Compound; Space group; Functional; Remark; Result; measured
rhombohedral copper(I) chromite; R-3m, rhombohedral; r2SCAN+U, harmonic; without LO-TO splitting; highest optical phonon frequency at Γ 703 cm^-1; highest zone-centre phonon 703 cm⁻¹ (3-layer polytype, powder, Raman)
tetragonal Na2Ti2Sb2O; I4/mmm, tetragonal; LAK; in its own antiferromagnetic order; magnetic moment 0.00 μ_B/atom; -
skutterudite iridium triantimonide; -; MS2; -; calculated energy band gap 0.32 eV; -
monoclinic selenium(IV) chloride; C2/c, monoclinic; HSE06; it relaxed far from the starting structure; ΔH_f -0.34 eV/atom; formation enthalpy -183 kJ/mol (298 K)